VWPt2 (C2/m) by HISS → density of states within about 0.4 eV of the Fermi level 0.426 states/eV per atom
Li4RaSb2 (R-3m), -1% biaxial strain in the (0001) plane by HSEsol → calculated band gap 0.9 eV
rock-salt gallium(III) nitride (Fm3̄m), +2% uniaxial strain along [001] by HSE → calculated band gap 1.7 eV; vs observed: unstrained GaN (wurtzite, P63mc): band gap 3.4 eV (optical)
cubic Ca₆ZrSe₈ (Fm3̄m) by HSE → calculated smallest direct gap 2.568 eV
FeCu2Sn4 (I4/mmm) by HSE (remark: without LO-TO splitting) → top optical phonon 185 cm-1
orthorhombic BaSrCu₂Cr₂As₄ (C222) by SevenNet-l3i5 (machine-learned potential) → transverse speed of sound in a polycrystal 1.882 km/s, elastic Debye temperature 226.6 K
hexagonal Be₅Ti (P6/mmm) by HISS → volume 9 Å³/atom
rhombohedral Al4C3 (R-3m), -1.5% uniaxial strain along [1-100] by GGA-PBEsol → calculated smallest direct gap 1.911 eV
MgZn2As2 (P-3m1) by RPA@r2SCAN → energy of formation -0.4 eV/atom
monoclinic Ti₆Al₂InN₃ (C2/m) by LDA (remark: doubtful: it includes the strain energy of another functional's geometry) → energy of mixing from Ti2InN and Ti2AlN in the R-3m structure 1.841 meV/atom
tetragonal BaIn₂O₂ (I4₁/amd), on the lattice of BaAu2O2 by r²SCAN (remark: without LO-TO splitting) → top optical phonon 459 cm-1
half-Heusler TiRhBi by HSE → energy of formation -0.7 eV/atom
rhombohedral Nb₃C₂ (R3̄c) by PET-OMAD-S (machine-learned potential) → lowest optical phonon at the zone centre (negative if imaginary) 170.0 cm⁻¹
monoclinic FrCsIn₂S₄ (C2) by r2SCAN+D3(BJ) → calculated band gap 2.9 eV
orthorhombic MnP (manganese phosphide) (Cmcm) by TM (remark: doubtful: the cell isn't fully relaxed) → volume 11 Å³/atom; vs observed: MnP (Pnma): volume 12.34 Å³/atom (diffraction)
tetragonal AuAlS₂ (I4̄2d) by N12 → mean electron mass 0.20 m_e
GaAl3P3N (Amm2) by GFN1-xTB (tight binding) → shear modulus (Hill average) 35.47 GPa, Young's modulus (Hill average) 91.48 GPa, Poisson's ratio (Hill average) 0.289, Vickers hardness (empirical estimate) 5.357 GPa, longitudinal speed of sound in a polycrystal 6.612 km/s, transverse speed of sound in a polycrystal 3.599 km/s
hexagonal LaTeF (P6₃/mmc) by HISS+SOC → calculated band gap 1.6 eV
rhombohedral La₂Rh₃Ge (R3̄m) by GGA-PBEsol → density of states within about 0.2 eV of the Fermi level 0.519 states/eV per atom
cubic YZrAl₄ (F4̄3m) by AM05 → volume 19 Å³/atom
monoclinic AuBO₂ (Cc), on the lattice of AgBO2 by GGA-PBEsol (remark: doubtful) → static permittivity 6
trigonal Cd₃Zn₃S₂Se₄ (P3m1), +0.8% uniaxial strain along [1-100] by GGA-PBEsol → energy relative to the unstrained cell 0.270 meV/atom, uniaxial stress, positive in tension 0.452 GPa
TiF (R-3m), at 3 GPa by r2SCAN+D3(BJ) (remark: without LO-TO splitting) → top optical phonon 557 cm-1
trigonal HfFeS₂ (P3̄1m) by HSE (remark: not the ground state; doubtful: the cell and its end members may not have kept one structure) → energy of mixing from HfS and FeS in the P63/mmc structure -209.0 meV/atom